Simulation summary

1. MgSn<sub>2</sub>O<sub>3</sub> (No. 62): HSE06 theoretical E<sub>g</sub> (direct) 2.04 eV
2. BaNbS<sub>3</sub> (No. 221): r2SCAN shear modulus G 46 GPa, Young's modulus of elasticity 118 GPa
3. CaGa<sub>2</sub>O<sub>4</sub> (No. 4): r2SCAN+rVV10 formation energy -2.47 eV atom⁻¹
4. V7Ge (Im-3m): r2SCAN+rVV10 crystallographic density D<sub>x</sub> 6.78 g cm⁻³, decomposition energy (negative if stable) 29 meV per atom, cohesion energy 4.99 eV atom⁻¹, DOS(E<sub>F</sub>) 0.85 per eV per atom
5. CsPrCdTe3 (Cmcm): r2SCAN+rVV10 volume per atom 38.7 Å3/atom; vs expt.: volume 38.59 Å³/atom (293 K, diffraction)
6. MgGeP2 (I-42d): Boltzmann equation in r2SCAN coherence fraction κ<sub>C</sub>/(κ<sub>P</sub> + κ<sub>C</sub>) at 300 K from r2SCAN BTE calculations 0.93 %, κ<sub>ph</sub> anisotropy ratio (max/min, 300 K, r2SCAN-BTE) 1.15, r2SCAN BTE phonon thermal conductivity κ<sub>ph</sub> in the direction of poorest heat conduction at 300 K 22.57 W/m-K, mean relative spectral width of the phonon modes at 300 K from Boltzmann transport theory at the r²SCAN level 0.67 %, avg. lattice thermal conductivity (LTC) at 300 K with the r2SCAN meta-GGA 23.7 W/m-K
7. Ti<sub>2</sub>GaC MAX phase: r2SCAN, for the best-conducting or the mean polarisation (remark: above a zero of ε1 at 1.19 eV that is too damped to count) lowest plasmon energy for the most conductive or the average polarisation 16.60 eV
8. α-Ti<sub>3</sub>AlC<sub>2</sub>: r2SCAN plasma energy ħω_p (r2SCAN) 3.30 eV, electrical resistivity of a square nanowire 8 nm wide at 300 K (r2SCAN) 23.9 uOhm cm, r2SCAN electron-phonon resistivity at 77 K in the Ziman approximation 1.03 uOhm cm, electron momentum relaxation time at 300 K (Drude model) 26.6 fs, r2SCAN phonon-limited TCR at 300 K 0.457 % per K, maximum-to-minimum directional resistivity ratio from the r²SCAN functional 5.21
9. ordered In<sub>0.25</sub>Al<sub>0.75</sub>P (No. 215): HSE06 theoretical E<sub>g</sub> (direct) 2.40 eV, theoretical band gap in the presence of spin-orbit coupling 2.36 eV, crystallographic density D<sub>x</sub> 3.06 g cm⁻³, decomposition energy (negative if stable) 13 meV per atom
10. SrAg (No. 63): revTPSS crystallographic density D<sub>x</sub> 5.23 g cm⁻³, DOS(E<sub>F</sub>) 0.61 per eV per atom; vs expt.: SrAg (orthorhombic, Pnma): density 5.13 g/cm³ (X-ray diffraction)
11. SrGeSe<sub>2</sub> (No. 14), temperature: 600, bands: hse06, carriers: electrons, doping: 19: AMSET without the carriers' screening of phonons (r2SCAN's bands fitted to HSE06's, with spin-orbit coupling) n-type Seebeck coefficient S (10¹⁹ cm⁻³, 600 K, AMSET) -392 μV/K, maximum n-type power factor at 600 K (AMSET) 8.8 μW/(cm K²), peak n-type thermoelectric power factor S²σ at 600 K along the most favorable axis, from AMSET 13.8 μW/(cm K²), ratio of the maximum n-type power factor along the best axis to the worst-axis power factor at the same carrier concentration (AMSET, 600 K) 2.1, peak dimensionless figure of merit for electron carriers at 600 K with an assumed phonon thermal conductivity κ<sub>ph</sub> 0.33
12. WNi9Ga2 (P4/mmm): r2SCAN K<sub>0</sub> 223 GPa
13. Ag3SbSe4 (Pmn21), (100) surface: r2SCAN+rVV10 specific surface energy 0.38 J/m²
14. Sr<sub>2</sub>Pd<sub>4</sub>Sn<sub>3</sub> (No. 64): r2SCAN volume per atom 21.9 Å3/atom
15. ThB6 (Pm-3m): r2SCAN K<sub>0</sub> 204 GPa
16. AgMg<sub>2</sub>InTe<sub>4</sub> (No. 121), temperature: 300: r2SCAN lattice thermal conductivity along the c axis at 300 K (BTE, r2SCAN) 2.66 W/m-K
17. YMgAg (No. 189): r2SCAN magnetization M 0.00 μB/atom
18. Li<sub>3</sub>Ag<sub>6</sub>In (No. 11): r2SCAN magnetization M 0.00 μB/atom
19. NaCaMgFeSi<sub>4</sub>O<sub>12</sub> (No. 5): r2SCAN+U K<sub>0</sub> 118 GPa
20. Ca<sub>5</sub>Sn<sub>3</sub>O (No. 140): r2SCAN crystallographic density D<sub>x</sub> 3.76 g cm⁻³, decomposition energy (negative if stable) 84 meV per atom, cohesion energy 3.80 eV atom⁻¹, DOS(E<sub>F</sub>) 0.44 per eV per atom
21. Na4ZnTeO6 (C2): r2SCAN theoretical bandgap energy 2.89 eV
22. Li<sub>2</sub>Ni<sub>3</sub>F<sub>8</sub> (No. 212): r2SCAN+U K<sub>0</sub> 55 GPa
23. ordered Ga<sub>0.5</sub>Al<sub>1.5</sub>O<sub>3</sub> (No. 146): r2SCAN+U magnetization M 0.00 μB/atom
24. Ca<sub>2</sub>Pb<sub>3</sub>O<sub>8</sub> (No. 12): r2SCAN K<sub>0</sub> 101 GPa
25. LiCaUF8 (I-4): r2SCAN+U K<sub>0</sub> 48 GPa
26. hedenbergite (CaFeSi<sub>2</sub>O<sub>6</sub>): r2SCAN+U (remark: without LO-TO splitting) maximum zone-center phonon frequency (no LO-TO splitting) 1055 1/cm
27. ZnSiAs<sub>2</sub> (No. 115): r2SCAN+rVV10 formation energy -0.22 eV atom⁻¹; vs expt.: ZnSiAs2 (I-42d): formation enthalpy -92.9 kJ/mol
28. NaTa<sub>3</sub>O<sub>8</sub> (No. 14): Boltzmann equation in r2SCAN coherence fraction κ<sub>C</sub>/(κ<sub>P</sub> + κ<sub>C</sub>) at 300 K from r2SCAN BTE calculations 14.60 %, ratio of the largest to the smallest principal lattice thermal conductivity at 300 K calculated with r2SCAN 1.94, lattice thermal conductivity along the least conductive direction at 300 K (r2SCAN) 2.55 W/m-K, mode-averaged phonon linewidth normalized by frequency at 300 K with the r2SCAN meta-GGA 1.9 %, BTE-calculated mean phonon thermal conductivity κ<sub>ph</sub> at 300 K using the r²SCAN functional 3.59 W/m-K
29. Sc<sub>2</sub>In (No. 194): r2SCAN absorption length at 30.4 nm (TDDFT) 8.4 nm, absorption length at 58.4 nm (TDDFT) 72.2 nm, 30.4 nm reflectivity calculated with time-dependent DFT 2.32 %, 58.4 nm reflectivity calculated with time-dependent DFT 0.30 %
30. zinc-blende AlAs (No. 216): r2SCAN+rVV10 volume per atom 22.7 Å3/atom; vs expt.: volume 22.67 Å³/atom (diffraction)
31. Zr<sub>8</sub>N<sub>5</sub> (No. 115): r2SCAN, for the best-conducting or the mean polarisation (remark: above a zero of ε1 at 3.96 eV that is too damped to count) lowest plasmon energy for the most conductive or the average polarisation 15.14 eV
32. Ti2V2C3 (C2/m): r2SCAN shear modulus G 157 GPa, Young's modulus of elasticity 378 GPa